According to r2SCAN+rVV10, PtSiS (space group Pca21) has a net magnetic moment μ of 0.0 μB/atom. At the r2SCAN level, BaAu$_3$Ga$_4$ (space group P4/mmm) shows a bulk elastic modulus of 73 GPa. At the r2SCAN with the RPA's correction level, ScHf (space group P-6m2) shows a mean formation energy of a set of vacancies (RPA-corrected) of 2.48 eV. At the r2SCAN+rVV10 level, CsInSe$_2$ (space group C2/c) shows a rigidity modulus of 7 GPa and an elastic modulus of 17 GPa. According to r2SCAN, KAg3Zn2Cl8 (space group P21/m) has a formation energy from the elements of -1.2 eV atom⁻¹. According to r2SCAN, copper antimony disulfide (space group P3m1) has a calculated smallest valence-to-conduction band separation at the same k-point of 0.53 eV. Experiment gives CuSbS2 (orthorhombic chalcostibite, Pnma) a smallest direct gap of 1.41 eV (powder, UV-VIS-NIR diffuse reflectance). According to r2SCAN+rVV10, a (112)-oriented surface of Ba$_2$PdHO$_2$ (space group Immm) has a vacuum work function of 3.0 eV. At the r2SCAN level, Al$_2$TeS$_4$ (space group P4/mcc) shows a formation energy from the elements of -0.7 eV atom⁻¹. At the PBEsol level, CsZr$_{14}$S$_{12}$ (space group Cmmm) (compare: mixture) shows a band gap calculated with the PBEsol functional of 0.00 eV. According to r2SCAN0, Lu$_6$Sc$_5$SiO$_{17}$N (space group Cm) has a volume per atom of 12 Å^3/atom. According to r2SCAN+rVV10, AgCrSe2 (space group R3m) has a formation energy from the elements of -0.6 eV atom⁻¹. According to r2SCAN+rVV10, Y$_2$AlO$_4$Cl (space group Pbcm) has a formation energy from the elements of -3.6 eV atom⁻¹. According to r2SCAN, Na$_2$BiCu$_4$O$_8$ (space group I4/mmm) has a rigidity modulus of 34 GPa and an elastic modulus of 93 GPa. According to r2SCAN+U, a neutral O vacancy in NiTh(BO3)2 (space group R-3) has a net magnetic moment of the vacancy supercell relative to the pristine supercell of 2 μ_B. According to HSE06, Cd$_2$ZnPSCl (space group Cc) has a calculated smallest valence-to-conduction band separation at the same k-point of 2.09 eV. At the HSE06 level, GeLi$_{2}$S$_{4}$Zn (space group Pmn2$_{1}$) shows a net magnetic moment μ of 0.0 μB/atom.